| Crystal | Space group | Case | Method | Result | experiment |
|---|---|---|---|---|---|
| HoVRu4Ge2 | I41/amd, no. 141 | treated as non-magnetic | DFT-PBE | calculated density 10.65 g/cm³; DOS(E_F) 0.14 per eV per atom | - |
| PCl5 | P-43m | - | r²SCAN+D4 | atomic volume 30 Å3/atom | - |
| NaCaCo2F7 | Imma | - | r²SCAN+U | calculated density 3.75 g/cm³ | - |
| Rb3Mn2As2F | I4/mmm, no. 139 | - | DFT-PBE | magnetization M 0.0 μB per atom | - |
| CaCu2S2 | I41/amd, no. 141 | compare: structure | PBE against the same structure | energy with respect to the lower-energy polymorph reported for the trial (PBE) 30 meV/atom | - |
| YAu2Ge2 | P4/nmm | - | DFT (r2SCAN) | calculated density 10.43 g/cm³; energy relative to the most stable decomposition products 90 meV/atom; energy of cohesion 4.23 eV/atom; DOS(E_F) 0.32 per eV per atom | - |
| BaCu2P2 | I4/mmm, no. 139 | - | DFT (r2SCAN) | atomic volume 18 Å3/atom | - |
| ZrCl3 | Cmcm | - | r²SCAN+rVV10 | atomic volume 24 Å3/atom | ZrCl3 (C2/m): volume = 40.84 Å³/atom (diffraction) |
| LaI3 | Cmcm | - | G0W0@r²SCAN, before the exciton | computed E_g (G0W0, no excitonic correction) 3.70 eV | - |
| LiCaBi | F-43m, no. 216 | - | hybrid DFT (HSE06) | magnetization M 0.0 μB per atom | - |
| PbHfN2 | P4/nmm | - | DD-r²SCANH with spin-orbit coupling | DD-r²SCANH direct–fundamental gap difference E_g,dir − E_g 0.01 eV | - |
| K2CuF5 | P4/mmm, no. 123 | - | DFT (r2SCAN) | atomic volume 16 Å3/atom | - |